Al3Ga3As4P2 in Cm
functional: GFN1-xTB (tight binding)
G_Hill: 31.80 GPa
Hill Young's modulus E_H: 81.93 GPa
ω_max(Γ) of the simulation cell: 389.5 cm-1
AlGaAs₂–AlGaP₂ mixing energy (Cm endmembers as reference): -18.54 meV atom⁻¹

Co1 Ru1 Si2 in P4/mmm
functional: SevenNet-0 (machine-learned potential)
bulk modulus B_0: 206 GPa

Al1 Mn2 Zn1 in P4/mmm, (110)-oriented surface, film thickness 3.8 Å
functional: DFT (PBEsol)
magnetic moment per atom: 1.69 μ_B/atom

ordered NbAs₀.₅P₀.₅ in Imm2, (010)-oriented surface, film thickness 3.4 Å
functional: DFT (PBE)
remark: doubtful: the gap is so narrow that the bands may be crossed or inverted
calculated E_g (direct): 0.076 eV

Au1 Cu1 Sn2 in Pnnm
functional: MACE-MPA-0 (machine-learned potential)
bulk modulus B_0: 74 GPa

wurtzite gallium antimonide
functional: r2SCAN meta-GGA
a-axis lattice constant: 4.321 Å
length of lattice vector c: 7.129 Å
calculated density: 5.517 g cm⁻³
mean nearest-neighbor separation: 2.652 Å
shortest interatomic contact: 2.652 Å
experiment: GaSb (F-43m): density 5.619 g/cm³ (single crystal, 293 K)

ordered Ge₀.₇₅Sn₀.₂₅ in P3m1
functional: PBEsol+D3(BJ)
mean density of states in a window of roughly ±0.2 eV centred on E_F: 0.093 states/eV per atom

Li₄NH (lithium nitride hydride) in I4₁/a, (001)-oriented surface, film thickness 7.4 Å
functional: CHGNet 0.3.0 (machine-learned potential)
γ_surf: 0.53 J/m2

ordered Cd₀.₂₅Hg₀.₇₅Te in P4̄3m
functional: DFT (PBEsol)
bulk modulus B_0: 42 GPa

ordered In₀.₄Ga₀.₆P in Imm2, (100)-oriented surface, film thickness 4.0 Å
functional: PET-OMAD-S (machine-learned potential)
γ_surf: 0.65 J/m2

Al1 O3 Ti1 in R3c, point defect v_Ti[0], 40 atoms/cell
functional: vdW-DF-C09
mean density of states in a window of roughly ±0.4 eV centred on E_F: 0.324 states/eV per atom
spin polarization near the Fermi level: 82.05 %
net spin magnetic moment per cell: 3.998 μB
largest single-site spin moment (m_max): 0.695 μB

FeCoSi2 in P21
functional: r2SCAN meta-GGA
largest single-site spin moment (m_max): 0.789 μB

AgGaO₂ (silver gallium oxide) in P3m1
functional: revPBE
calculated band-gap energy: 0.00 eV
experiment: AgGaO2 (α, R-3m): band gap 2.4 eV

In (indium) in I4/mmm, (100)-oriented surface, film thickness 7.7 Å
functional: PET-OMat-S (machine-learned potential)
remark: doubtful
γ_surf: 0.36 J/m2
experiment: In (I4/mmm): mean surface energy 0.63 J/m² (generally measured just below the melting point)

orthorhombic sodium tantalum oxide in Pnma, (001)-oriented surface, film thickness 10.9 Å
functional: HSE06 hybrid DFT
calculated E_g (direct): 4.415 eV
experiment: bulk NaTaO3 (perovskite, Pnma): band gap 4.0 eV (powder, solid-state synthesis at 850 °C)

CdHgZn2S4 in R3m
functional: MACE-MPA-0 (machine-learned potential)
G_Hill: 21.54 GPa
Hill Young's modulus E_H: 57.37 GPa
elastic constant C11: 88.89 GPa
elastic constant C12: 39.94 GPa
elastic constant C13: 36.36 GPa
elastic constant C33: 110.5 GPa

α-quartz SiO2 in P3221, (0001) surface, 7.4 Å film
functional: PET-MAD-S 1.6 (machine-learned potential)
γ_surf: 2.53 J/m2
experiment: SiO2 (quartz, P3121): mean surface energy 0.78 J/m² (powder)

NiTe₂ (nickel ditelluride), (10-10) film, t ≈ 10 Å, outermost Te atoms replaced with I
functional: DFT (PBEsol)
work function Φ: 4.81 eV

Fe1 S1 Te1 in Pmn2₁
functional: DFT (PBEsol)
remark: doubtful: the gap is so narrow that the bands may be inverted
effective mass of electrons: 1.40 m0

F1 Li4 N1 in I4₁/a, point defect v_N[0], 24 atoms/cell
functional: HSE06 hybrid DFT
remark: doubtful: the moment doesn't fit the electron count, so bands are partly filled on this k-mesh
calculated largest energy gap near the Fermi level: 1.038 eV
calculated energy separation between the highest filled and lowest empty states: 0.000 eV
net spin magnetic moment per cell: 0.749 μB
largest single-site spin moment (m_max): 0.023 μB

monoclinic hafnia in P2₁/c, point defect Nb_Hf, with 25% niobium
functional: LDA (VWN)
net spin magnetic moment per cell: 1 μB
largest single-site spin moment (m_max): 0.519 μB

cinnabar cadmium telluride in P3₁21, point defect Mn_Cd, with 16.7% manganese
functional: r2SCAN+rVV10
calculated largest energy gap near the Fermi level: 0.561 eV
calculated energy separation between the highest filled and lowest empty states: 0.561 eV
experiment: undoped CdTe (phase not stated): band gap 1.5 eV (rounded value)

Cu1 In1 S1 Se1 in Cc, (010)-oriented surface, film thickness 11.9 Å
functional: r2SCAN meta-GGA
electron affinity χ: 4.35 eV

Bi1 In1 Ir1 in F4̄3m
functional: DFT-LDA
mean density of states in a window of roughly ±0.2 eV centred on E_F: 0.447 states/eV per atom
mean Fermi speed: 6.995 10⁵ m/s

TlSe-type thallium indium disulfide
functional: r2SCAN+rVV10
average volume per atom: 25.3 Å³/atom
experiment: TlInS2 (P63/mmc): volume 23.43 Å³/atom (diffraction)

In2 Mg1 Sb1 in Cm, (010)-oriented surface, film thickness 10.3 Å
functional: PBE+D3(BJ)
work function Φ: 4.08 eV

C15 HfW2 in Fd-3m, Y substituting for Hf, 1 in 8
functional: DFT-LDA
mean density of states in a window of roughly ±0.4 eV centred on E_F: 0.531 states/eV per atom

Cd6 S3 Se2 Te1 in P31m
functional: r2SCAN meta-GGA
hole effective mass (harmonic mean over directions): 0.302 m0

ZnTe in F-43m, (110) surface, 8.6 Å film
functional: DFT (PBEsol)
γ_surf: 0.34 J/m2
experiment: surface energy 0.56 J/m² ((110) face, fracture energy, fracture experiments)

ordered Ta₀.₂₅Nb₀.₇₅O₂ in Cmmm
functional: r2SCAN meta-GGA
formation energy: -2.83 eV per atom

Hf3 S1 Se5, sheet
functional: optB86b-vdW
IP: 6.52 eV

MgZn2Te3 in P3m1, (11-20) surface, 6.5 Å film
functional: DFT (PBEsol)
γ_surf: 0.35 J/m2